DFT results

NiPtSr2O6 (space group R-3) / r2SCAN (remark: doubtful: the gap is so narrow that the bands may be crossed or inverted) / calculated min. direct gap: 0.303 eV
AuSbS2 (010) surface (space group P-1), 11.6 Å film / HSE12 / calculated min. direct gap: 1.828 eV
Tl3ClBr2 (space group Immm) / LDA / calculated min. direct gap: 2.082 eV
CuCs2BrCl6 (100) surface (space group I4/mmm), 11.2 Å film / HSE06 / calculated min. direct gap: 1.533 eV
Bi2MgO6 (001) surface (space group P42/mnm), 9.8 Å film / PBEsol / calculated min. direct gap: 0.262 eV [expt.: bulk Bi2MgO6 (trirutile, P42/mnm): band gap 1.66 eV (powder, UV-Vis diffuse reflectance)]
AlBN2 (100) surface (space group P-4m2), 9.8 Å film / HSE12s / calculated min. direct gap: 3.848 eV
BiYO3 (space group R-3) / rSCAN / calculated min. direct gap: 3.260 eV [expt.: BiYO3 (defective fluorite-type cubic, Fm-3m): smallest direct gap 3.6 eV (film, spectroscopic ellipsometry and optical transmission)]
PbSbO2I (100) surface (space group Cmcm), 5.7 Å film / HSE06 / calculated min. direct gap: 2.425 eV [expt.: bulk PbSbO2I (alloy, I4/mmm): band gap 2.48 eV (UV/Vis diffuse reflectance)]
NbRb2O3F (100) surface (space group I4mm), 4.0 Å film / PBEsol / calculated min. direct gap: 4.036 eV
PtCs2F6 (space group P-3m1) / HSE06 / calculated min. direct gap: 4.995 eV
K2CsAt3 (11-20) surface (space group P-3m1), 10.4 Å film / HSE06 / calculated min. direct gap: 3.700 eV
Pb2CdSeTe2 (space group P3m1), (11-20) surface, 8.7 Å film / HSE06 / calculated min. direct gap: 1.837 eV